Calculations on half-Heusler LiAuSb (+3% uniaxial deformation along [110], cell otherwise fixed) with r²SCAN yield a Fermi-level density of states of 0.423 states/eV per atom, an average band velocity magnitude at EF of 7.970 10⁵ m/s, an energy relative to the unstrained structure of 4.357 meV per atom and a uniaxial stress (tension positive) of 2.165 GPa. Calculations on orthorhombic Au₄PbSnP₄ (space group Amm2, no. 38) (at a pressure of 1 GPa) with PBE yield a Fermi-level density of states of 0.345 states/eV per atom. Calculations on B1 zirconium carbide with PBE yield a Fermi-level density of states of 0.153 states/eV per atom and an average band velocity magnitude at EF of 5.398 10⁵ m/s. Calculations on orthorhombic Pd₅Co₃Ni₂ (space group Cmmm, no. 65) with LDA yield a Fermi-level density of states of 1.448 states/eV per atom, a spin polarization ratio near the Fermi energy of -77.66 % and a largest local magnetic moment (spin contribution) of 1.917 μ_B. Calculations on delta-TaN (space group Fm-3m) with LDA yield a Fermi-level density of states of 0.348 states/eV per atom and an average band velocity magnitude at EF of 10.77 10⁵ m/s. With PBE, we obtain for tetragonal GdB₅C (space group P4mm, no. 99) a Fermi-level density of states of 0.346 states/eV per atom, a spin polarization ratio near the Fermi energy of -46.06 % and a largest local magnetic moment (spin contribution) of 6.534 μ_B. Calculations on hexagonal SnSi₂ (space group P6/mmm, no. 191) with rSCAN yield a Fermi-level density of states of 0.565 states/eV per atom. With PBEsol, we obtain for cubic molybdenum triselenide (MoSe₃) (space group Pm3̄m, no. 221) a Fermi-level density of states of 0.807 states/eV per atom and an average band velocity magnitude at EF of 5.742 10⁵ m/s. With PBE, we obtain for TiNbGeSi3 (space group C2) a Fermi-level density of states of 0.257 states/eV per atom. Measurements on Ni (Fm-3m) find an ordered moment of 0.62 μB (for Ni, neutron scattering). With LDA, we obtain for hexagonal nickel (Ni) (space group P6₃/mmc, no. 194) (initialized in the P63/mmc phase) a Fermi-level density of states of 1.883 states/eV per atom, an average band velocity magnitude at EF of 2.032 10⁵ m/s, a spin polarization ratio near the Fermi energy of -80.48 % and a largest local magnetic moment (spin contribution) of 0.625 μ_B. Calculations on orthorhombic Ti₂TaNbSi₂Ge₂ (space group Pmm2, no. 25) with PBEsol yield a Fermi-level density of states of 0.502 states/eV per atom. Calculations on Zr3O (space group R-3c) with r²SCAN yield a Fermi-level density of states of 0.325 states/eV per atom. Calculations on orthorhombic Nb₂S₅ (space group Cmmm, no. 65) with r²SCAN yield a Fermi-level density of states of 0.654 states/eV per atom. With PBE, we obtain for orthorhombic AuHgPb₈ (space group C222, no. 21) (+1.5% (010) biaxial strain) (remark: doubtful) a Fermi-level density of states of 0.456 states/eV per atom and an energy relative to the unstrained structure of 2.268 meV per atom. With PBEsol, we obtain for orthorhombic Mn₂NiSn (space group Ama2, no. 40) a Fermi-level density of states of 0.834 states/eV per atom, a spin polarization ratio near the Fermi energy of -9.79 % and a largest local magnetic moment (spin contribution) of 2.769 μ_B. Calculations on monoclinic CoPd₃Si₄ (space group Pm, no. 6) (+1.2% (001) biaxial strain) with PBEsol yield a Fermi-level density of states of 0.268 states/eV per atom, an energy relative to the unstrained structure of 3.089 meV per atom and an average of the two in-plane principal stresses (tension taken as positive) of 3.041 GPa. Calculations on fcc tungsten with AM05 yield a Fermi-level density of states of 1.338 states/eV per atom. Calculations on cubic PbRuO₃ (space group Pm3̄m, no. 221) with PBEsol yield a Fermi-level density of states of 0.610 states/eV per atom, a spin polarization ratio near the Fermi energy of -2.46 % and a largest local magnetic moment (spin contribution) of 0.649 μ_B. Calculations on SiGe (space group P63/mmc) with r2SCAN+rVV10 yield a Fermi-level density of states of 0.329 states/eV per atom and an average band velocity magnitude at EF of 11.89 10⁵ m/s. Calculations on orthorhombic Cu₅NiSn₂ (space group Pmm2, no. 25) with r²SCAN yield a Fermi-level density of states of 0.334 states/eV per atom. Calculations on tetragonal Ti₂AgCu (space group P4mm, no. 99) ((001) in-plane biaxial strain of +1.5%, no out-of-plane cell relaxation) with r²SCAN yield a Fermi-level density of states of 0.587 states/eV per atom, an average band velocity magnitude at EF of 3.699 10⁵ m/s, an energy relative to the unstrained structure of 6.214 meV per atom and an average of the two in-plane principal stresses (tension taken as positive) of 4.070 GPa. Calculations on FeMoPBi (space group P3m1) (+1.12% shear strain between [0001] and [1-100]) with PBE yield a Fermi-level density of states of 1.040 states/eV per atom, an average band velocity magnitude at EF of 2.204 10⁵ m/s, a spin polarization ratio near the Fermi energy of -46.51 % and a largest local magnetic moment (spin contribution) of 1.216 μ_B. Calculations on cubic zirconium monochloride (ZrCl) (space group F4̄3m, no. 216) with LDA yield a Fermi-level density of states of 1.406 states/eV per atom and an energy relative to the R3̄m phase of 1028 meV per atom. Calculations on fluorite-type cobalt disilicide (space group Fm3̄m, no. 225) with r²SCAN yield a Fermi-level density of states of 0.321 states/eV per atom and an average band velocity magnitude at EF of 7.970 10⁵ m/s.